Computed values

Crystal  Space group  Case  experiment  Theory  Result
cubic Cr2Ir  Fd-3m  neutral O in an interstitial position (O_i), supercell size: 24 atoms  -  r²SCAN  greatest distance moved by any host atom 0.366 Å
monoclinic BaCF  C2/m  (010)-oriented surface, thickness t = 4.3 Å  -  HISS  VBM depth below vacuum 5.67 eV
tetragonal In6As5Sb  P-4m2  substitutional Zn impurity at the In site (Zn_In) (site 3 of 3), 16.7% Zn doping  -  r²SCAN  a-axis length 4.301 Å; unit-cell parameter c 18.42 Å; average bond length at the dopant site (4 nearest neighbors) 2.492 Å; volumetric strain based on volume per atom -4.024 %
cubic Rb2LiInF6  Fm-3m  substitutional Ca impurity at the Rb site (Ca_Rb), 1 out of 8  -  r²SCAN  substitutional energy 0.03 eV
triclinic MnGa2S3Te  P1  substitutional Ti impurity at the Ga site (Ti_Ga) (site 1 of 2), 1 out of 10  -  r2SCAN+rVV10  total magnetic moment per cell 26 μ_B; maximum local spin moment 4.359 μ_B
hexagonal Ni3Fe  P63/mmc  -  Ni3Fe (Pm-3m): saturation moment per atom 1.183 μB (magnetic induction)  SCAN+rVV10  net magnetic moment μ 1.32 μB per atom
tetragonal UCuC2  P4/nmm  (100)-oriented surface, thickness t = 3.5 Å  -  PBEsol+SOC  net magnetic moment μ 0.29 μB per atom
tetragonal Ca4La2As3O2  I4/mmm  -  -  r²SCAN  cell volume per atom 23.1 Å³/atom